Compound	Symmetry	Case	Theory	Result	observed
NbO₂Cl	P2₁/m	-	derived from a calculation of effective masses (r2SCAN on HSE06+D3's structure, without spin-orbit coupling)	average in-plane electron effective mass (r2SCAN) 0.55 m₀	-
Li8BaAl	R-3m	-	r²SCAN	crystallographic density Dx 1.49 g/cm³; cohesive energy of the solid 1.82 eV per atom; D(EF) 0.509 per eV per atom	-
Ge2(OH)Br	Cm	-	r2SCAN+rVV10	electron effective mass for density of states calculations 0.29 m₀; electron effective mass in the lightest direction 0.05 m₀; heaviest principal electron mass 19.99 m₀; CB to CB+1 separation ΔE at the CBM k-point 2.13 eV; hole DOS mass 0.46 m₀; lowest hole effective mass in any crystal direction 0.07 m₀	-
K₂BrCl₅	P2₁/c	-	DD-r2SCANH with spin-orbit coupling	computed Eg 5.25 eV	-
α-GeTe	-	non-spin-polarized	r2SCAN+rVV10	crystallographic density Dx 6.12 g/cm³; cohesive energy of the solid 3.33 eV per atom	GeTe (R3m): cohesive energy = 589 kJ/mol (heats of formation); GeTe (rhombohedral, low-temperature, R3m): density = 6.29 g/cm³ (x-ray density)
Mg₂GaSbO₆	R3	-	HSE	computed smallest direct gap 4.71 eV; crystallographic density Dx 5.40 g/cm³; energy relative to competing phases 30 meV atom⁻¹	-
Tc₂O₅F₄	P-1	-	r2SCAN+rVV10	atomic volume 12.9 Å³ per atom	Tc2O5F4 (P21/c): volume = 14.42 Å³/atom (133 K, diffraction)
Zn₂GeO₄	I-42m	-	HSE	computed smallest direct gap 4.02 eV	Zn2GeO4 (R-3): band gap = 4.68 eV
Ba₂MnZnSb₂F₂	P-4m2	-	r²SCAN	electron effective mass for density of states calculations 0.48 m₀; electron effective mass in the lightest direction 0.23 m₀; heaviest principal electron mass 2.86 m₀; CB to CB+1 separation ΔE at the CBM k-point 0.24 eV; hole DOS mass 8.14 m₀; lowest hole effective mass in any crystal direction 0.63 m₀	-
ScTaTcIr	F-43m	-	phonons alone in r2SCAN, at 300 K	300 K mean free path of conduction electrons 66.9 nm	-
KTiIO₆	P312	-	HSE	computed Eg 3.79 eV	-
YNiRh₂Si₂	Imma	-	r2SCAN+rVV10, from the optical spectrum	intraband plasma frequency 3.01 eV	-
Tl₅Se₂I	I4/mcm	-	r2SCAN+rVV10	maximum eigenvalue of the hole effective-mass tensor 0.51 m₀; energy separation between the highest and second-highest valence bands at the VBM k-point 0.07 eV; minimum CB to CB+1 separation ΔE_min around the CBM 0.03 eV; smallest separation ΔE_min to the next band for near-edge hole states 0.01 eV; max(⟨me*⟩, ⟨mh*⟩) 0.36 m₀; electron–hole directional contrast 2.3	-
Th3C2As	Fddd	-	r²SCAN	atomic volume 22.1 Å³ per atom	-
TaNbS₄	P-3m1	-	r2SCAN+rVV10	crystallographic density Dx 5.72 g/cm³; energy relative to competing phases 32 meV atom⁻¹; cohesive energy of the solid 5.75 eV per atom; D(EF) 0.58 per eV per atom	-
Ti₆C₃O₄	C2/m	-	r2SCAN+rVV10, from the Fermi surface	mean intraband plasma frequency 3.87 eV	-
Li3AgS2	Ibam	-	r2SCAN+rVV10	heat of formation -1.15 eV per atom	-
K₄TeO₅	I4	-	r²SCAN	magnetic moment 0.00 μ_B/atom	-
TlSmS₂	R-3m	-	r2SCAN+rVV10	heat of formation -1.71 eV per atom	-
K2NaAuO2	Ibam	-	the Bethe-Salpeter equation (on r2SCAN's bands)	BSE binding energy of the lowest singlet exciton 0.730 eV; energy offset ΔE of the lowest optically bright exciton from the lowest singlet state 169 meV; energy spacing from the lowest singlet exciton (S1) to the first nondark one 169 meV; first bright exciton's total oscillator strength 0.14 per nm³; oscillator strength f of the lowest-energy bright exciton, maximized over light polarization 0.4 per nm³; singlet–triplet energy gap ΔEST 326.0 meV	-
LiCeON	P4/nmm	no spin	r2SCAN+rVV10	heat of formation -1.91 eV per atom	-
Ni₃Si₇	Im-3m	-	r²SCAN	magnetic moment 0.00 μ_B/atom	-
ThRhAl	P-62m	-	r²SCAN	crystallographic density Dx 9.76 g/cm³; energy relative to competing phases -63 meV atom⁻¹; cohesive energy of the solid 5.94 eV per atom; D(EF) 0.55 per eV per atom	-
Pb2TeSe	R-3m	-	DFT-LDA	crystallographic density Dx 8.62 g/cm³	-